Calculated properties

Q: What does HSE06 give for CdHg3Zn4S8 (P3m1)?
A: The calculated minimum direct band gap is 1.274 eV.

As measured, CuAlS2 (I-42d) has a band gap of 3.45 eV.
Q: What does HSE06 give for chalcopyrite CuAlS2?
A: The calculated minimum direct band gap is 3.160 eV.

When HfO2 (monoclinic, P21/c) at ambient pressure is measured, the smallest direct gap is 5.61 eV (powder, 300 K, diffuse reflectance).
Task: estimate the r2SCAN result for monoclinic HfO2 (P21/c) (at 2 GPa).
Answer: calculated minimum direct band gap 4.688 eV

Q: What does HSE06 give for Ga2BAs3 (Imm2)?
A: The calculated minimum direct band gap is 1.616 eV.

Q: What does DD-r2SCANH give for K2MgGeCl6 (R-3, no. 148)?
A: The calculated minimum direct band gap is 5.922 eV.

Q: What does N12-SX give for PtZnC4N4 (P42/mcm)?
A: The calculated minimum direct band gap is 5.385 eV.

Q: What does DD-r2SCANH give for BaZnTe2O7 (Ama2, no. 40) ((001) biaxial strain, ε = -3%)?
A: The calculated minimum direct band gap is 4.865 eV.

Q: What does r2SCAN50 give for In5AlSb4As2 (P3m1, no. 156)?
A: The calculated minimum direct band gap is 2.021 eV.

Q: What does LAK give for Pb3CdTe4 (C2/m, no. 12)?
A: The calculated minimum direct band gap is 1.504 eV.

When CuGaSeTe (I-42d) is measured, the band gap is 1.4 eV (film, optical transmittance and reflectance).
Task: estimate the PBEsol0 result for CuGaSeTe (I2_12_12_1, no. 24) ((100) biaxial strain, ε = +0.8%).
Answer: calculated minimum direct band gap 1.636 eV

Measurements on BN (hexagonal layered, P63/mmc) find a smallest direct gap of 6.36 eV (film, 300 K, photocurrent excitation spectroscopy).
Task: estimate the r2SCAN result for c-BN ((111) biaxial strain, ε∥ = +1%, ε⊥ = 0).
Answer: calculated minimum direct band gap 9.323 eV

Q: What does HSE06 give for Cs2BaCaZnSe4 (Cm, no. 8) ((010) biaxial strain, ε = +1%)?
A: The calculated minimum direct band gap is 2.561 eV.

Q: What does MS1 give for CuGa3P2Se2 (P-4m2, no. 115)?
A: The calculated minimum direct band gap is 0.717 eV.

Task: estimate the HSE06 result for Cs2CaMgBi2 (P-4m2, no. 115).
Answer: calculated minimum direct band gap 1.245 eV

Q: What does MS2 give for CsRbCaCl4 (I4mm) (-1.2% biaxial strain in the (001) plane)?
A: The calculated minimum direct band gap is 5.818 eV.

Task: estimate the PBEsol result for Ca3Al2Te6 (R3) (-3% biaxial strain in the (0001) plane, other dimensions held).
Answer: calculated minimum direct band gap 1.284 eV